* Na3Cs2H5 in C2/m, monoclinic: GW (G0W0@r2SCAN) calculated bandgap energy 5.14 eV
* tetragonal ZnP2, shear strain of +3% between the [001] and [100] directions: DD-r2SCANH calculated lowest direct bandgap 2.355 eV; vs measured: unstrained ZnP2 (P41212): smallest direct gap 2.46 eV (optical spectra)
* ReRb2CsO4 in I-4, tetragonal: MACE-MPA-0+D3(BJ) (machine-learned potential) Hill shear modulus 11.91 GPa, VRH-averaged elastic modulus E 31.98 GPa, elastic stiffness c11 71.42 GPa, elastic stiffness c12 26.72 GPa, elastic stiffness c13 24.37 GPa, elastic stiffness c33 34.21 GPa
* Co3NiCu2Sn2 in Fmmm: rVV10 DOS near EF (about ±0.4 eV) 1.020 states/eV per atom, DOS spin polarization near EF -32.96 %, max. atomic spin moment ms 0.598 Bohr magnetons